Zr3GeAs2 in Immm / DFT (r2SCAN) / volume 20.4 Å³/atom
Zr₂PdGa in P4/mmm / DFT (r2SCAN) / volume 18.4 Å³/atom
ordered Sr₀.₅Ca₀.₅Pt in P6̄m2 / DFT (r2SCAN) / volume 25.9 Å³/atom
Ca₂InSbN in P4/mmm / DFT (r2SCAN) / volume 22.2 Å³/atom
Sc₃NiAu₂ in P4/mmm / DFT (r2SCAN) / volume 18.1 Å³/atom
BiCu6S6 in Cm / DFT (r2SCAN) / volume 18.5 Å³/atom
Pd₃Zn₄ in R3̄m / DFT (r2SCAN) / volume 15.2 Å³/atom
Sr₂RuIrO₆ in R3̄ / DFT (r2SCAN) / volume 12.2 Å³/atom
Ca₃LaGa₄ in P4/mmm / DFT (r2SCAN) / volume 25.0 Å³/atom
SrCu₇F₁₂ in Im3̄ / DFT (r2SCAN) / volume 11.9 Å³/atom
Li₃Pu₂Br₈ in P1̄ / r2SCAN+rVV10 / volume 28.0 Å³/atom
Sc5CoGa4 in P4/mmm / DFT (r2SCAN) / volume 18.1 Å³/atom
BaPt₅Ge₂ in Immm / DFT (r2SCAN) / volume 18.4 Å³/atom
CaTaNb₂O₈ in Cmmm / DFT (r2SCAN) / volume 12.4 Å³/atom
Co2Al5 in P63/mmc / DFT (r2SCAN) / volume 13.5 Å³/atom [observed: volume = 13.67 Å³/atom (diffraction)]
ZnV₂O₄ in P1 / r2SCAN+U / volume 10.7 Å³/atom [observed: ZnV2O4 (Fd-3m): volume = 10.62 Å³/atom (diffraction)]